Simulation summary

PET-OMAD-S (machine-learned potential) predicts that cesium silver yttrium iodide (Cs2AgYI6) (P4/mmm, tetragonal) has a K0 of 15 GPa.
DFT-LDA predicts that ScPd3 intermetallic (Pm-3m, cubic) (in the unit cell of LaPd3) (remark: doubtful) has a DOS within ~0.2 eV of EF of 0.645 states/eV per atom.
PW91 gives PdNiSi2 (Pmn21) (+1% biaxial strain in the (100) plane, other dimensions held) a calculated band gap of 0.00 eV.
PET-OMat-S (machine-learned potential) gives NaCu2 intermetallic (Fd-3m, cubic) (remark: without LO-TO splitting) a highest Γ-point phonon frequency of 237 cm⁻¹.
GGA-PBE predicts that Ni8GeSi3 (Pm) (-1.2% uniaxial strain along [001]) has a unit cell dimension a of 5.125 angstrom, a b-axis lattice constant of 3.755 angstrom, a c lattice constant of 7.036 angstrom, a volumetric mass density of 7.683 g cm⁻³, a mean distance to the closest neighbouring atom of 2.323 angstrom and a smallest first-neighbour distance of nickel of 2.268 angstrom.
GGA-PBEsol gives KHg2 intermetallic (Imma, orthorhombic) (uniaxial strain ε = -2.4% along [100]) a DOS within ~0.2 eV of EF of 0.498 states/eV per atom.
r2SCAN+D3(BJ) gives ordered Sn0.5Ge0.5Se2 (P-3m1, trigonal) (uniaxial strain ε = +1.2% along [0001]) an E_strained − E_unstrained of 0.183 meV/atom and an applied uniaxial stress (σ > 0 for tension) of 0.303 GPa.
PET-MAD-S 1.6 (machine-learned potential) predicts that a sheet of PbZnTe2 (+0.5% biaxial strain in its plane) has a lowest Γ-point phonon frequency excluding acoustic modes (imaginary reported as negative) of 22.22 cm⁻¹.
DFT-LDA predicts that copper gallium oxide (CuGaO2) (R3m, rhombohedral) (remark: doubtful: it includes the strain energy of another functional's geometry) has an E_f of -1.25 eV atom⁻¹.
HSE06 hybrid DFT predicts that ordered Sn0.5Ge0.5O2 (P-3m1, trigonal) (+1% (0001) biaxial strain) has a calculated band gap of 2.73 eV.
GGA-PBEsol gives rock salt vanadium nitride (Fm-3m, cubic) a DOS within ~0.2 eV of EF of 0.825 states/eV per atom and a mean Fermi velocity ⟨vF⟩ of 4.537 10⁵ m/s.
GGA-PBEsol gives a two-dimensional (2D) nanosheet of PtZrSe3Te (remark: doubtful) a workfunction of 4.55 eV.
GGA-PBEsol predicts that Sr3ZrTiRuO9 (P3m1) (-1.6% uniaxial strain along [0001]) has a V/N of 12.4 A^3/atom.
PET-OMAD-S+D3(BJ) (machine-learned potential) gives AlIn6BN2P6 (Imm2, orthorhombic) (uniaxial strain ε = +1.5% along [010]) a V/N of 19.7 A^3/atom.
GGA-PBEsol gives hafnium molybdenum nitride (HfMoN2) (P-3m1, trigonal) (remark: without LO-TO splitting) a highest Γ-point phonon frequency of 578 cm⁻¹.
PET-OMat-S+D3(BJ) (machine-learned potential) predicts that 1T-HfSe2 (P-3m1) (at 1 GPa) (remark: without LO-TO splitting) has a highest Γ-point phonon frequency of 224 cm⁻¹.
r2SCAN meta-GGA gives ScInN2 (P3m1) a me* of 0.61 mₑ.
GGA-PBE gives pyrite-type MgTe2 (Pa-3) a V/N of 29.9 A^3/atom. Experiment gives it a volume of 28.89 Å³/atom (diffraction).
WC predicts that ordered Ga0.5Al0.5P (P-4m2, tetragonal) has a V/N of 20.5 A^3/atom.
PBE+SOC gives a sheet of GaS a valence band maximum below the vacuum level of 6.27 eV.
GGA-PBEsol predicts that Pb2SnTiO6 (Amm2) (-0.5% biaxial strain in the (001) plane) has a V/N of 13.1 A^3/atom.
PET-OMat-S (machine-learned potential) gives strontium titanium iron oxide (Sr2TiFeO6) (P4/mmm, tetragonal) a V/N of 12.1 A^3/atom.
PBE0@PBE gives rh-indium oxide (uniaxial strain ε = -3% along [0001]) a calculated lowest direct bandgap of 3.478 eV. Measurements on unstrained In2O3 (bixbyite, Ia-3) find a band gap of 2.9 eV.
GGA-PBE predicts that TiSi4C5 (I-4m2) (remark: without LO-TO splitting) has a highest Γ-point phonon frequency of 866 cm⁻¹.
GGA-PBEsol predicts that CuAlTe2 (P3m1) (-3% biaxial strain in the (0001) plane) (remark: without LO-TO splitting) has a highest Γ-point phonon frequency of 369 cm⁻¹.
PBE+D3 gives germanium carbide (GeC) (R-3m, rhombohedral) (under 1.5 GPa pressure) a calculated band gap of 0.97 eV.
GGA-PBE gives cadmium manganese sulfide (CdMnS2) (P3m1, trigonal) (remark: not the ground state) a max. atomic spin moment ms of 4.332 μB.
DFT-LDA predicts that Na2In2GeS6 (Cc) (+1.5% uniaxial strain along [100]) has a me* of 0.26 mₑ.
r2SCAN meta-GGA predicts that Hf2Zn intermetallic (I4/mmm, tetragonal) has a DOS within ~0.2 eV of EF of 0.625 states/eV per atom and a mean Fermi velocity ⟨vF⟩ of 4.434 10⁵ m/s.
rSCAN predicts that MoCSi (I4mm) has a DOS within ~0.2 eV of EF of 0.602 states/eV per atom and a mean Fermi velocity ⟨vF⟩ of 4.665 10⁵ m/s.
r2SCAN meta-GGA predicts that rubidium hexafluorostannate (Rb2SnF6) (Fm-3m, cubic) has an E_f of -2.97 eV atom⁻¹.
GW (G0W0@PBEsol) predicts that zinc blende aluminum nitride has a calculated band gap of 4.76 eV. Experimentally, it has a band gap of 5.34 eV (zinc blende, indirect).